| Formula | Space group | System | lab value | Theory | Remark | Result |
|---|---|---|---|---|---|---|
| Mg2Y3Al | P-3m1 | - | - | r2SCAN+SOC | - | density of states within about 0.2 eV of the Fermi energy 0.869 states/eV per atom |
| orthorhombic Sc₂TaRu₃Si₃ | Amm2, No. 38 | - | - | LAK | - | density of states within about 0.2 eV of the Fermi energy 0.408 states/eV per atom |
| orthorhombic Si₃CSn₂ | Imm2, No. 44 | - | - | mBEEF | - | density of states within about 0.2 eV of the Fermi energy 0.097 states/eV per atom |
| hexagonal BaAu₃Ga₂ | P6/mmm, No. 191 | keeping the BaPd₃Ga₂ lattice | - | LDA | - | density of states within about 0.2 eV of the Fermi energy 0.464 states/eV per atom |
| tetragonal CeRuAsO | P4/nmm, No. 129 | - | - | HSE06 | - | density of states within about 0.2 eV of the Fermi energy 0.155 states/eV per atom; spin polarisation near the Fermi level -2.07 %; maximum local spin moment 0.900 μB |
| YBaCuFeO5 | P4mm | - | - | TM | not the ground state | density of states within about 0.2 eV of the Fermi energy 0.167 states/eV per atom; spin polarisation near the Fermi level -2.66 %; maximum local spin moment 3.745 μB |
| Ti5Ni3 | P4/mmm | on the lattice of Ti5Ir3 | - | HISS | - | density of states within about 0.2 eV of the Fermi energy 0.560 states/eV per atom |
| orthorhombic In₂Au₄SbBi | Fmmm, No. 69 | - | - | MVS | doubtful | density of states within about 0.2 eV of the Fermi energy 0.437 states/eV per atom |
| Co2FeAl | Fm-3m | -1.2% uniaxial strain along [001] | CoFe0.5Al0.5 (Pm-3m): ordered moment 2.68 μB (film, 10 nm, for Fe, 300 K, XMCD sum rules) | PBEsol+SOC | - | density of states within about 0.2 eV of the Fermi energy 0.308 states/eV per atom; maximum local spin moment 2.699 μB; max. abs. orbital moment on a single atom 0.051 μB |
| hexagonal AgAl₂B₆ | P6/mmm, No. 191 | - | - | HSE06 | - | density of states within about 0.2 eV of the Fermi energy 0.130 states/eV per atom |
| rhombohedral SnGe₄ | R3m, No. 160 | - | - | optB88-vdW | - | density of states within about 0.2 eV of the Fermi energy 0.054 states/eV per atom |
| YbPd2Si2 | I4/mmm | - | - | r2SCAN | doubtful: the average over energy may be far from the value at the Fermi level itself, and can even change the other way | density of states within about 0.2 eV of the Fermi energy 1.550 states/eV per atom |
| cubic SnCoGe | F4̄3m, No. 216 | - | - | HSE12s | - | density of states within about 0.2 eV of the Fermi energy 0.390 states/eV per atom |
| TaTi3C2Si2 | Pmm2 | - | - | HSE06 | - | density of states within about 0.2 eV of the Fermi energy 0.354 states/eV per atom |
| orthorhombic Sr₂PdPtPb₆ | Amm2, No. 38 | keeping the Sr₂PdPtSn₆ lattice | - | BEEF-vdW | - | density of states within about 0.2 eV of the Fermi energy 0.366 states/eV per atom |
| rhombohedral VFeF₆ | R3̄, No. 148 | - | - | rev-vdW-DF2+U | - | density of states within about 0.2 eV of the Fermi energy 0.656 states/eV per atom; spin polarisation near the Fermi level -100 %; maximum local spin moment 4.253 μB |
| tetragonal CuMnSb | P4/nmm, No. 129 | - | CuMnSb (cubic, F-43m): ordered moment 3.9 μB (for Mn, 4.2 K) | PBEsol+SOC | - | density of states within about 0.2 eV of the Fermi energy 0.639 states/eV per atom; maximum local spin moment 1.957 μB; max. abs. orbital moment on a single atom 0.026 μB |
| hexagonal TiOsP | P6̄2m, No. 189 | - | - | HSE06 | - | density of states within about 0.2 eV of the Fermi energy 0.494 states/eV per atom |
| tetragonal MgNi₂Al | P4/mmm, No. 123 | [110] axis strained by +2.25%, remaining dimensions unchanged | - | AM05 | - | density of states within about 0.2 eV of the Fermi energy 0.543 states/eV per atom; average v_F 4.963 10⁵ m/s; strain energy per atom 4.090 meV/atom; uniaxial tensile stress (negative in compression) 4.812 GPa |
| Zr2FeIn | P4/mmm | - | - | r2SCAN | doubtful: it relaxed to a cell whose proportions differ from the given one's by over 8% | density of states within about 0.2 eV of the Fermi energy 0.480 states/eV per atom; average v_F 3.345 10⁵ m/s; spin polarisation near the Fermi level 25.31 %; maximum local spin moment 2.053 μB |
| La2NiZn | Fm-3m | on the lattice of Y2NiZn | - | r2SCAN | - | density of states within about 0.2 eV of the Fermi energy 0.782 states/eV per atom; average v_F 4.289 10⁵ m/s; maximum local spin moment 0.000 μB; polarization-averaged intraband plasma energy 5.583 eV; direction-averaged resistivity scaling figure of merit (ρ_0λ) 9.488 10⁻¹⁶ Ω m² |
| hexagonal SrPt₂Ga₃ | P6/mmm, No. 191 | - | - | WC | - | density of states within about 0.2 eV of the Fermi energy 0.585 states/eV per atom |
| PbGeSi8 | R3m | - | - | HSE06 | - | density of states within about 0.2 eV of the Fermi energy 0.067 states/eV per atom |
| MgWPt2 | P4/mmm | - | - | LDA | - | density of states within about 0.2 eV of the Fermi energy 0.502 states/eV per atom |
| cubic Nb₃Ru | Fm3̄m, No. 225 | under an applied pressure of 15 GPa | - | HSE06 | - | density of states within about 0.2 eV of the Fermi energy 0.424 states/eV per atom; average v_F 6.902 10⁵ m/s |
| Cu3Au-type HfIr₃ | - | - | - | LDA | - | density of states within about 0.2 eV of the Fermi energy 0.716 states/eV per atom; average v_F 4.968 10⁵ m/s |
| tetragonal Zr₃Mn₂Pd | P4/mmm, No. 123 | - | - | r2SCAN-L | - | density of states within about 0.2 eV of the Fermi energy 0.450 states/eV per atom |
| tetragonal CdNi₂Ga | P4/mmm, No. 123 | keeping the MgNi₂Ga lattice | - | LDA | - | density of states within about 0.2 eV of the Fermi energy 0.524 states/eV per atom; average v_F 5.582 10⁵ m/s |
| monoclinic PbSi₃C₆ | Cm, No. 8 | under an applied pressure of 10 GPa | - | r2SCAN+SOC | - | density of states within about 0.2 eV of the Fermi energy 0.156 states/eV per atom |
| hexagonal Hf₄ZnC₂S | P6̄m2, No. 187 | - | - | HSE06 | - | density of states within about 0.2 eV of the Fermi energy 0.330 states/eV per atom |
| rhombohedral Ta₂GaSi | R3m, No. 160 | - | - | TM | - | density of states within about 0.2 eV of the Fermi energy 0.516 states/eV per atom; average v_F 4.252 10⁵ m/s |
| rhombohedral Ta₂V₃Mn | R3̄m, No. 166 | keeping the Zr₂V₃Mn lattice | - | r2SCAN | - | density of states within about 0.2 eV of the Fermi energy 0.443 states/eV per atom |